First-principles data

Q: What does PBE+D3(BJ) give for Mo4S5SeTe2 in P3m1?
A: The volume is 19.0 Å³/atom.

Task: estimate the DFT (PBEsol) result for AgAlMo₂O₈ in P-3m1 (at 1.5 GPa).
Answer: computed smallest direct gap 2.851 eV

Q: What does DFT (PBEsol) give for GeSi₂ in Cm (+1% uniaxial strain along [010])?
A: The volume is 21.0 Å³/atom.

Q: What does PET-OMat-S (machine-learned potential) give for In3CuSn in Cm (remark: without LO-TO splitting)?
A: The highest zone-center phonon frequency is 160 cm-1.

Task: estimate the PET-OMat-S (machine-learned potential) result for Cd₂CrO₄ in I4/mmm.
Answer: elastic constant C44 58.83 GPa, Poisson's ratio (Hill average) 0.358, longitudinal speed of sound in a polycrystal 5.641 km/s, transverse speed of sound in a polycrystal 2.653 km/s and elastic Debye temperature 387.4 K

Q: What does r2SCAN+rVV10 give for BN in P-6m2 (-2.4% biaxial strain in the (0001) plane, other dimensions held)?
A: The lowest optical phonon at the zone centre (negative if imaginary) is 53.39 cm⁻¹.

Task: estimate the DFT (PBEsol) result for O₃ScY in R3c (-0.75% uniaxial strain along [0001]).
Answer: computed smallest direct gap 4.502 eV

Q: What does AM05 give for HfO₈Si₂Sn in Pm?
A: The mean electron effective mass is 0.46 m_e.

Q: What does DFT (LDA) give for C₇Si in P-43m?
A: The shear modulus (Hill average) is 365.9 GPa, the Young's modulus (Hill average) is 820.9 GPa, the elastic constant C11 is 765.7 GPa, the elastic constant C12 is 159.9 GPa and the elastic constant C44 is 415.1 GPa.

Task: estimate the PW91 result for CdPbSeTe in R3m (remark: doubtful: the gap is so narrow that the bands may be crossed or inverted).
Answer: computed band gap 0.08 eV

Task: estimate the MACE-MPA-0 (machine-learned potential) result for C₃Mo₂N₄Ti₅ in Cm (+3% biaxial strain in the (001) plane).
Answer: volume 10.3 Å³/atom

Task: estimate the DFT (PBE) result for elpasolite Cl₆Cs₂LaLi in Fm-3m (at 3 GPa) (remark: without LO-TO splitting).
Answer: highest zone-center phonon frequency 301 cm-1

Task: estimate the DFT (PBE) result for chalcopyrite CuGaTe₂ (-0.8% biaxial strain in the (001) plane).
Answer: lowest optical phonon at the zone centre (negative if imaginary) 55.75 cm⁻¹

Task: estimate the DFT (PBEsol) result for a 2D form of Te₂Zr.
Answer: ionization energy 5.52 eV

Q: What does DFT (r2SCAN) give for AlInO₃ in Cm (-2.25% uniaxial strain along [001], other dimensions held) (remark: doubtful)?
A: The hole mass (harmonic mean over directions) is 2.908 m_e.

Q: What does MACE-MPA-0 (machine-learned potential) give for NbWGeSi3 in Cm?
A: The formation energy is -0.34 eV/atom.

Q: What does DFT (r2SCAN) give for AuC₂O₆Ru in R-3?
A: The density of states within about 0.2 eV of the Fermi level is 0.266 states/eV per atom, the spin polarisation near the Fermi level is -95.01 % and the largest spin moment on one atom is 0.722 μB.

Q: What does PET-OMAD-S (machine-learned potential) give for Cd₂S₂SeZn in Imm2 (-1.6% biaxial strain in the (010) plane)?
A: The volume is 23.5 Å³/atom.

Q: What does DFT (PBEsol) give for Se₂Si in C2 (-1% biaxial strain in the (001) plane) (remark: doubtful)?
A: The mean electron effective mass is 0.53 m_e.

Q: What does DFT (PBEsol) give for STeZn₂ in R3m (+1.6% biaxial strain in the (0001) plane)?
A: The volume is 24.0 Å³/atom.

Q: What does optB88-vdW give for Nb₃S₈Ta in P-6m2?
A: The formation energy is -1.27 eV/atom.

Task: estimate the DFT (PBEsol) result for wurtzite InN in P63mc (remark: doubtful).
Answer: shear modulus (Hill average) 52.37 GPa, Young's modulus (Hill average) 139.2 GPa, elastic constant C11 212.7 GPa, elastic constant C12 108.8 GPa, elastic constant C13 89.26 GPa and elastic constant C33 221.1 GPa
Measurements on it find a C12 of 104 GPa (wurtzite, 300 K). Measurements on InN (P63mc) find a C11 of 225 GPa (film, grazing-incidence inelastic x-ray scattering), a C13 of 108 GPa (film, grazing-incidence inelastic x-ray scattering) and a C33 of 265 GPa (film, grazing-incidence inelastic x-ray scattering).

Task: estimate the DFT (PBE) result for Fe3TeO6 in R3 (+1.5% uniaxial strain along [0001]).
Answer: volume 11.4 Å³/atom

Task: estimate the DFT (r2SCAN) result for Nb3AsP2 in Cm (Cm order with 50% unlike pairs) (remark: doubtful: it includes the strain energy of another functional's geometry).
Answer: formation energy -0.96 eV/atom

Task: estimate the DFT (PBEsol) result for AgBiBr₅Cs₂I in I4mm (at 2 GPa).
Answer: hole mass (harmonic mean over directions) 0.291 m_e

Q: What does DFT (PBE) give for Cs2Se in Pnma?
A: The energy relative to the P63/mmc structure is -53.81 meV/atom.

Q: What does MACE-MPA-0 (machine-learned potential) give for HfTi2N3 in P-3m1?
A: The bulk modulus is 255 GPa.

Task: estimate the DFT (PBEsol) result for BInNP in R3m.
Answer: elastic constant C44 52.28 GPa

Q: What does GFN1-xTB (tight binding) give for beta-Si3N4 in P63/m (+1% biaxial strain in the (0001) plane)?
A: The energy relative to the unstrained cell is 2.879 meV/atom and the mean in-plane stress, positive in tension is 4.032 GPa.

Q: What does DFT (LDA) give for 2H graphite (C) (+1% biaxial strain in the (0001) plane)?
A: The computed band gap is 0.00 eV.
Experiment gives unstrained C (graphite, P63/mmc) a band gap of 0.0 eV (0 K).

Q: What does PBE0@PBE give for HfZrSi2O8 in I-4m2 (+0.8% biaxial strain in the (001) plane)?
A: The computed smallest direct gap is 7.862 eV.

Q: What does SCAN give for Sc in Fm-3m?
A: The density of states within about 0.2 eV of the Fermi level is 1.923 states/eV per atom and the mean Fermi velocity is 2.762 10⁵ m/s.